DFT results

* monoclinic Sn7Ge6Pb2Si (Pm): r2SCAN volume per atom 30.1 Å³/atom
* rhombohedral NiRhF6 (R-3): r2SCAN lattice parameter a 4.916 angstrom, c lattice constant 13.47 angstrom, mass per unit volume 4.869 g/cm³, average nearest-neighbor distance ⟨dNN⟩ 1.932 angstrom, shortest F–neighbor distance in the first coordination shell 1.927 angstrom, longest F–neighbour distance in the first coordination sphere 1.965 angstrom
* orthorhombic TaZr2TiN2 (Amm2): PBEsol volume per atom 14.1 Å³/atom
* tetragonal CoAlGe (P4/nmm), biaxially strained by +1% in the (110) plane: PET-OMat-S (machine-learned potential) energy relative to the unstrained structure 2.291 meV/atom, ⟨σ∥⟩ (tension positive) 2.475 GPa
* tetragonal Ba2SrCaSb2 (P-4m2): HISS Voigt–Reuss–Hill shear modulus 12.67 GPa, VRH-averaged elastic modulus E 32.95 GPa, second-order elastic constant C11 44.56 GPa, second-order elastic constant C12 18.28 GPa, second-order elastic constant C13 17.52 GPa, second-order elastic constant C33 51.81 GPa
* tetragonal Ag2Pd3Zn (P4/mmm): HSE06 frequency of the lowest Γ-point optical mode (negative values denote imaginary frequencies) 78.34 cm⁻¹
* monoclinic scandium niobate (C2/c): optPBE-vdW bulk modulus B0 153 GPa
* tetragonal Zn3WN4 (I-42m), (100)-plane biaxial strain: -3%, cell clamped out of plane: TASK theoretical VBM–CBM gap 2.89 eV; vs experimental value: unstrained Zn3WN4 (Pmn21): band gap = 4.0 eV (powder, diffuse reflectance)